Computed values

When ordered Al0.5In0.25Ga0.25 [P4/mmm] is calculated with DFT (r2SCAN), the volume is 18.9 Å³/atom.
When InGa3PSb2As [Pmm2] is calculated with r2SCAN+D3(BJ), the volume is 26.0 Å³/atom.
We ran PET-OMat-S (machine-learned potential) on Ta2Ti3N5 [P-6m2] and found that its volume is 10.3 Å³/atom.
When Ca3MgCu2 [P4/mmm] is calculated with DFT (r2SCAN), the volume is 25.1 Å³/atom.
When Sc2Rh3In2 [R-3m] is calculated with N12, the volume is 18.0 Å³/atom.
When Hg4Mg3Se2Te5 [R3m] is calculated with revPBE0, the volume is 33.3 Å³/atom.
We ran DFT (LDA) on CsK3AuCl3 [Pm-3m] (-1.5% biaxial strain in the (111) plane) and found that its volume is 32.3 Å³/atom.
When ScBiO4 [C2/c] is calculated with DFT (r2SCAN), the volume is 12.0 Å³/atom.
In experiments on unstrained Mg3BN3 (P63/mmc), the volume is 12.46 Å³/atom (diffraction). When Mg3BN3 [P63/mmc] (+1.5% biaxial strain parallel to (0001)) is calculated with rVV10, the volume is 12.9 Å³/atom.
We ran DFT (PBEsol) on Al5P3AsSb [R3m] and found that its volume is 22.5 Å³/atom.
We ran DFT (LDA) on PdPtSb [F-43m] and found that its volume is 19.2 Å³/atom.
We ran SG4 on Au4Si [I-42m] (-4.5% axial strain in the [110] direction) and found that its volume is 17.3 Å³/atom.
We ran SevenNet-0 (machine-learned potential) on VAu4 [Fmmm] and found that its volume is 17.5 Å³/atom.
We ran SevenNet-0+D3(BJ) (machine-learned potential) on HfPtS4 [P-3m1] (+2% biaxial strain parallel to (0001)) and found that its volume is 19.7 Å³/atom.
When ZrTiAgCu [P4mm] is calculated with EAM (force field), the volume is 17.4 Å³/atom.
When WMo2 [P4/mmm] is calculated with EAM (force field), the volume is 15.8 Å³/atom.